Calculated properties

Crystal, Space group, Case, Theory, Remark, Maximum zone-center phonon frequency (no LO-TO splitting) [cm⁻¹], expt.
Cu3Ni4Ge2 (copper nickel germanide), P-3m1, -, MACE-MPA-0 (machine-learned potential), without LO-TO splitting, 225, -
Ta3NbW2C3 (tantalum niobium tungsten carbide), P3m1, -, PBEsol, without LO-TO splitting, 674, -
NiAs-type NbS, -, +1% uniaxial strain along [1-100], LDA, without LO-TO splitting, 406, -
TiNbCoSi2 (titanium niobium cobalt silicide), I-4m2, -, SevenNet-0 (machine-learned potential), without LO-TO splitting, 584, -
Pb3Sn3S2Se4, P-3m1, -, r2SCAN, without LO-TO splitting, 228, -
CsGaGeBrCl5, P1, -, PBEsol, without LO-TO splitting, 285, -
BaSrCa2Sb2O, I4mm, -1.2% biaxial strain in the (001) plane, PBEsol, without LO-TO splitting, 294, -
tetradymite-type Bi2Te2Se, R-3m, -, r2SCAN+D3(BJ), without LO-TO splitting, 155, "highest zone-centre phonon 154.6 cm⁻¹ (ordered tetradymite, quintuple layers Te-Bi-Se-Bi-Te, single crystal, 10 K, Raman scattering)"
Ba2AgAuO4 (barium silver gold oxide), C2/m, +1.12% shear strain between [100] and [001], r2SCAN, without LO-TO splitting, 550, -
NaCl-type CdS, -, "+4.5% uniaxial strain along [001], other dimensions held", vdW-DF-C09, without LO-TO splitting, 162, "CdS (F-43m): highest zone-centre phonon 246 cm⁻¹ (film, 4.1 nm, 100 K, in situ resonant Raman)"
Ga5Al2As4Sb3, R3m, "-1.5% biaxial strain in the (10-10) plane, other dimensions held", PBEsol, without LO-TO splitting, 375, -
TaNiSi (tantalum nickel silicide), F-43m, -, HSE06, without LO-TO splitting, 312, -
NaBaSF, P4/nmm, +3.6% uniaxial strain along [001], r2SCAN, without LO-TO splitting, 320, -
ZrTe, P4/nmm, +1.2% biaxial strain in the (001) plane, rVV10, without LO-TO splitting, 187, -
MgPb4Se5 (magnesium lead selenide), R3m, -, PBEsol, without LO-TO splitting, 284, -
SrCuAgGeS3Se, P1, -, HISS, without LO-TO splitting, 420, -
GeBi2SeTe3, R3m, +1.2% biaxial strain in the (11-20) plane, GFN1-xTB (tight binding), without LO-TO splitting, 230, -
HfCuSn, P63mc, +2% uniaxial strain along [1-100], PBEsol, without LO-TO splitting, 212, -
BaVPO6, P312, on the lattice of BaVAsO6, r2SCAN, without LO-TO splitting, 758, -
Ca4Zn4S5Se3, P3m1, -, PET-MAD-S 1.6 (machine-learned potential), without LO-TO splitting, 362, -
intermetallic CdSc2Ag, P4/mmm, on the lattice of CdY2Ag, SG4, without LO-TO splitting, 152, -
AgCaYF6 (silver calcium yttrium fluoride), P3, -, HISS, without LO-TO splitting, 421, -
MgZn4SSe4, I-4m2, "+2% uniaxial strain along [001], other dimensions held", SevenNet-l3i5 (machine-learned potential), without LO-TO splitting, 311, -
AsSeI, P3m1, -, r2SCAN+D3(BJ), without LO-TO splitting, 240, -
1T-TaTe2, P-3m1, -, vdW-DF2, without LO-TO splitting, 185, -
stannite Cu2HgSnTe4, -, +2.25% shear strain between [110] and [001], LDA, without LO-TO splitting, 189, -
Sr2NiCuSb2 (strontium nickel copper antimonide), P-6m2, +2.4% biaxial strain in the (0001) plane, MACE-MPA-0 (machine-learned potential), without LO-TO splitting, 152, -
BaRh2GaAs (barium rhodium gallium arsenide), I4mm, -, PBEsol, without LO-TO splitting, 265, -
InGa5Sb6 (indium gallium antimonide), P-4m2, -, r2SCAN, without LO-TO splitting, 225, -
AgAlSe2 (silver aluminum selenide), P42/m, -, PBEsol, without LO-TO splitting, 427, -
Cd3Zn3S2Se4, P3m1, -, Stillinger-Weber (force field), without LO-TO splitting, 418, -
CsLiCdO2 (cesium lithium cadmium oxide), C2/m, -, PBEsol, without LO-TO splitting, 489, -